At the MEAM (force field) level, Ni$_2$Fe$_7$ [P$\bar{3}$m1] shows a bulk modulus of 173 GPa. According to MACE-MPA-0 (machine-learned potential), Y$_4$P$_3$Bi [Pm$\bar{3}$m] has a bulk modulus of 75 GPa. At the GGA-PBEsol level, Au$_3$Li$_4$Sb [I4/mmm] shows a bulk modulus of 60 GPa. According to rev-vdW-DF2, TiNBr [R-3m] has a bulk modulus of 54 GPa. At the GGA-PBEsol level, Al2GeTe [I-42d] (at 4 GPa) shows a bulk modulus of 71 GPa. At the GGA-PBEsol level, ScRhSnAl4 [P4/mmm] (on the lattice of ScRhGaAl4) shows a bulk modulus of 134 GPa. At the PET-MAD-S 1.6 (machine-learned potential) level, Al$_2$GaIn$_3$Sb$_6$ [Pmm2] shows a bulk modulus of 46 GPa. At the GGA-PBEsol level, Mn2Fe3Ni5 [P4/mmm] shows a bulk modulus of 204 GPa. At the PET-OMat-S (machine-learned potential) level, Pu2Rh2In [P4/mbm] shows a bulk modulus of 98 GPa. At the GGA-PBEsol level, YC$_2$ [C2/c] shows a bulk modulus of 107 GPa. At the PET-OMat-S (machine-learned potential) level, Fe3Pb4 [C2/m] shows a bulk modulus of 57 GPa. At the PET-MAD-S 1.6 (machine-learned potential) level, Rb$_2$SeI$_6$ [Fm$\bar{3}$m] shows a bulk modulus of 11 GPa. According to GGA-PBEsol, ScNa₃Cl₆ [R-3, rhombohedral] has a bulk modulus of 24 GPa. At the GGA-PBEsol level, VTiCSi [P$\bar{3}$m1] shows a bulk modulus of 197 GPa. At the MACE-MPA-0 (machine-learned potential) level, NiAuIn3 [P2/m] shows a bulk modulus of 70 GPa. According to r²SCAN, Si$_3$CS$_8$ [C2] has a bulk modulus of 27 GPa. At the SevenNet-l3i5 (machine-learned potential) level, Al$_2$Co$_2$IrFeTi$_2$ [P$\bar{4}$m2] shows a bulk modulus of 211 GPa. At the GGA-PBEsol level, Pb$_2$InLa$_6$ [P$\bar{6}$2m] shows a bulk modulus of 46 GPa. According to PET-OMat-S (machine-learned potential), Au$_2$IrMg$_3$ [P4/mmm] has a bulk modulus of 94 GPa. At the SevenNet-0 (machine-learned potential) level, Er1 Ga5 Ni1 [P4/mmm, no. 123] (lattice fixed to that of ScNiGa₅) shows a bulk modulus of 90 GPa. At the MACE-MPA-0 (machine-learned potential) level, Cd$_7$SSe$_4$Te$_2$ [R$\bar{3}$m] shows a bulk modulus of 51 GPa. At the PET-OMat-S (machine-learned potential) level, Mo$_4$V$_5$ [P$\bar{3}$m1] shows a bulk modulus of 211 GPa. At the GGA-PBEsol level, Ru$_5$Mo [Cmmm] shows a bulk modulus of 330 GPa. At the GGA-PBEsol level, PtCo$_6$Rh [P$\bar{6}$m2] shows a bulk modulus of 245 GPa. According to MACE-MPA-0 (machine-learned potential), Ag$_2$FeSc$_6$ [Amm2] (remark: doubtful) has a bulk modulus of 61 GPa. At the GGA-PBEsol level, Cu$_3$CaO$_4$ [Cmmm] (remark: doubtful) shows a bulk modulus of 107 GPa. As measured, Os2B3 (P63/mmc) has a bulk modulus of 396 GPa (equation of state). According to r²SCAN, Os2B3 [P63/mmc] has a bulk modulus of 354 GPa. At the GGA-PBEsol level, TiCoGe [P-62m] shows a bulk modulus of 189 GPa. At the MACE-MPA-0 (machine-learned potential) level, Ni$_6$PdSi$_4$ [P3m1] shows a bulk modulus of 163 GPa. At the GGA-PBEsol level, InIrY [C2/m] shows a bulk modulus of 88 GPa. At the PET-OMat-S (machine-learned potential) level, Co4P4Se3S [R3] shows a bulk modulus of 139 GPa. According to PET-OMat-S (machine-learned potential), Ag$_2$Ni$_3$Rh [Amm2] has a bulk modulus of 153 GPa.